- tetragonal CsRbPdH4 (P-4n2, #118): GGA-PBEsol average electron effective mass 1.11 m_e
- orthorhombic SrScPO (Pmc21, #26): WC (remark: doubtful: it includes the strain energy of another functional's geometry) formation energy from the elements -2.13 eV atom⁻¹
- trigonal Nb6CN5 (P-31m, #162): HSE06 hybrid DFT density of electronic states g(E) within roughly 0.4 eV on either side of the Fermi level 0.235 states/eV per atom
- Cd6HgS6Se (R3m): r2SCAN+rVV10 calculated direct gap Eg,dir 0.762 eV
- In4AlP2Sb3 (R3m): GGA-PBEsol bulk elastic modulus 52 GPa
- isoferroplatinum (FePt3): r2SCAN+rVV10 (remark: not the ground state) density of electronic states g(E) within roughly 0.4 eV on either side of the Fermi level 0.792 states/eV per atom, DOS spin polarization near EF -31.29 %, maximum spin magnetic moment on a single atom 3.570 Bohr magnetons [observed: ordered moment 3.3 μB (Cu3Au type, for Fe, 0 K, saturation moment)]
- rhombohedral TaTe2H (R3m, #160): rVV10 stiffness matrix element C33 46.77 GPa, stiffness matrix element C44 12.01 GPa, Poisson's ratio νH in the Hill approximation 0.254
- rhombohedral Cu2PbGeCl6 (R-3, #148): MACE-MPA-0 (machine-learned potential) formation energy from the elements -0.85 eV atom⁻¹
- tetragonal Ga4GeO4 (I-4, #82): SCAN+rVV10 V/N 15.5 Å³ per atom
- monoclinic In4AsN2P (Cm, #8): N12 formation energy from the elements 0.19 eV atom⁻¹
- trigonal Nb3MoS5Se3 (P3m1, #156): GFN1-xTB (tight binding) (remark: doubtful: it relaxed to a cell whose proportions differ from the given one's by over 8%) density of electronic states g(E) within roughly 0.4 eV on either side of the Fermi level 0.793 states/eV per atom
- monoclinic MgAgInTe3 (Cm, #8): r2SCAN meta-GGA minimum optical phonon frequency ω_min at the Γ point (imaginary modes negative) 30.64 cm^-1
- monoclinic Ga2SeTe2 (Cc, #9), (010)-plane biaxial strain: -1%: evGW0@r2SCAN calculated direct gap Eg,dir 2.229 eV [observed: unstrained Ga2SeTe2 (defect zincblende with ordered vacancy planes, F-43m): band gap 1.22 eV (optical transmission and reflectance)]
- Pb6S2TeSe3 (Cm): PET-OMat-S (machine-learned potential) formation energy from the elements -0.53 eV atom⁻¹
- tetragonal NbMoPd (P4/nmm, #129), (001)-plane biaxial strain: -2%: GGA-PBEsol minimum optical phonon frequency ω_min at the Γ point (imaginary modes negative) 106.8 cm^-1
- tetragonal Na2InAlSe4 (I-4, #82): GW (G₀W₀@r2SCAN) calculated E_gap 3.57 eV
- rhombohedral SrCO3 (R3m, #160): r2SCAN meta-GGA V/N 12.8 Å³ per atom [observed: SrCO3 (Pnma): volume 12.84 Å³/atom (diffraction)]
- TaMo2N (Cmmm): SevenNet-l3i5 (machine-learned potential) formation energy from the elements -0.38 eV atom⁻¹
- rhombohedral Cs2TeN2 (R-3m, #166): HSE06 hybrid DFT formation energy from the elements -0.68 eV atom⁻¹
- monoclinic NiPtAs4 (P21/c, #14): GGA-PBEsol formation energy from the elements -0.40 eV atom⁻¹
- tetragonal MgIn3 (I4/mmm, #139): HISS V/N 24.4 Å³ per atom
- orthorhombic La4Pt2Cu5Ag (Fmm2, #42): rev-vdW-DF2 (remark: doubtful: it includes the strain energy of another functional's geometry) formation energy from the elements -0.50 eV atom⁻¹
- tetragonal Ni5PtRh2 (I4/mmm, #139): r2SCAN meta-GGA formation energy from the elements 0.00 eV atom⁻¹
- rhombohedral B2PSb (R3m, #160), uniaxial strain ε = +1.5% along [0001]: r2SCAN meta-GGA E_strain 3.192 meV atom⁻¹, applied uniaxial stress (σ > 0 for tension) 4.626 GPa